DFT results

CdPbS2 in P3m1; PET-OMat-S (machine-learned potential); lowest optical phonon frequency at Γ (imaginary shown as negative) 24.51 cm-1
ZnSiN2 in P3m1; PET-OMat-S (machine-learned potential); polycrystalline shear modulus in the Voigt-Reuss-Hill approximation 89.21 GPa; Young's modulus E in the Hill approximation 226.0 GPa; c11 290.2 GPa; c12 111.4 GPa; c13 75.88 GPa; c33 348.3 GPa
WMoSe4 in P-6m2, +2% equibiaxial strain in (0001); GFN1-xTB (tight binding) (remark: doubtful: it relaxed to a cell whose proportions differ from the given one's by over 8%); average volume per atom 20.0 Å³/atom
cubic perovskite CsCdBr3; HSE06@PBE; theoretical Eg (direct) 2.205 eV; vs experiment: CsCdBr3 (P63/mmc): optical gap = 4.1 eV (experimental value quoted from earlier work)
Ti4CrN3 in P6_3/mmc; PET-OMat-S (machine-learned potential); c44 74.90 GPa; νH 0.300; polycrystalline P-wave velocity 7.957 km/s; speed of sound (shear waves, polycrystal) 4.253 km/s; θD^el 633.4 K
TaCo2Ag in P4/mmm; PET-OMat-S (machine-learned potential); enthalpy of formation 0.10 eV per atom
Ca2ScVO6 in I4/m, -1% biaxial strain in the (001) plane; GGA-PBE; me* 1.02 m0
LaScAl2O6 in P4/mmm, lattice parameters set to LaYAl2O6 values; GGA-PBE; theoretical band gap Eg 1.91 eV